formula & symmetry & case & method & remark & volume [Å³ per atom] & experiment \\
\hline
Si$_2$GeO$_6$ & C222, No. 21 & +3% biaxial strain in the (100) plane & PBE & - & 15.3 & - \\
Ti$_3$MoN$_2$ & Imm2, No. 44 & +3% uniaxial strain along [001] & r2SCAN & - & 12.7 & - \\
ordered In$_{0.25}$Al$_{0.75}$P$_{0.25}$As$_{0.75}$ & Pm, No. 6 & -2.4% uniaxial strain along [001] & PET-OMat-S (machine-learned potential) & - & 23.9 & - \\
CsCl-type CsBr & Pm$\bar{3}$m, No. 221 & at 1.5 GPa & r2SCAN & - & 37.4 & - \\
CdSnO3 & R32 & - & MACE-MPA-0+D3(BJ) (machine-learned potential) & - & 13.1 & - \\
ScGaO$_3$ & R32, No. 155 & -1.2% biaxial strain in the (0001) plane & r2SCAN & - & 10.5 & - \\
Cu$_2$O & Pn$\bar{3}$m, No. 224 & - & r2SCAN & - & 12.9 & volume = 12.97 Å³/atom (diffraction) \\
Co7Zn6Ge2 & Fd-3m & - & PBE & - & 12.5 & - \\
NiWMo$_2$ & Cmm2, No. 35 & -0.8% uniaxial strain along [100] & EAM (force field) & doubtful: it relaxed to a cell whose proportions differ from the given one's by over 8% & 14.9 & - \\
SnCdO$_2$ & P4mm, No. 99 & - & vdW-DF-cx & - & 18.8 & - \\
Sn4Ge9C3 & P3m1 & - & PBEsol & - & 21.0 & - \\
Ga3PAs2 & Cc & - & SevenNet-0 (machine-learned potential) & - & 22.7 & - \\
In$_4$Ga$_2$PAs$_5$ & C2, No. 5 & - & PBE+D3(BJ) & - & 26.3 & - \\
Sr2TiSnO6 & P4/mmm & - & SevenNet-l3i5 (machine-learned potential) & - & 13.1 & - \\
Ag$_3$Cd & P6$_3$/mmc, No. 194 & - & PBEsol & - & 17.3 & - \\
SbNbO$_4$ & P$\bar{4}$m2, No. 115 & - & MACE-MPA-0 (machine-learned potential) & - & 12.3 & SbNbO4 (Pna21): volume = 13.47 Å³/atom (diffraction) \\
Li$_2$AuSn & F$\bar{4}$3m, No. 216 & at 6 GPa & optB88-vdW & - & 16.3 & Li2AuSn (F-43m) at ambient pressure: volume = 16.68 Å³/atom (diffraction) \\
AlB$_3$P$_4$ & P$\bar{6}$m2, No. 187 & - & PBE+D3(BJ) & - & 17.6 & - \\
Bi2 S1 Se1 Te1 & R3m & - & PBE+D3(BJ) & - & 28.8 & - \\
Ba$_2$BiTaO$_6$ & P4/mmm, No. 123 & - & PBEsol & - & 16.0 & - \\
SrSc$_2$TiO$_6$ & R32, No. 155 & - & PET-OMat-S (machine-learned potential) & - & 13.0 & - \\
ordered WS$_{1.5}$Se$_{0.5}$ & P2/m, No. 10 & - & GFN1-xTB (tight binding) & doubtful: it relaxed to a cell whose proportions differ from the given one's by over 8% & 17.5 & - \\
Mn$_2$IrCo & C2/m, No. 12 & +1% biaxial strain in the (001) plane & PBEsol & not the ground state & 11.4 & - \\
Mg$_3$WS$_6$ & Fm$\bar{3}$m, No. 225 & - & PET-MAD-S 1.6 (machine-learned potential) & - & 21.4 & - \\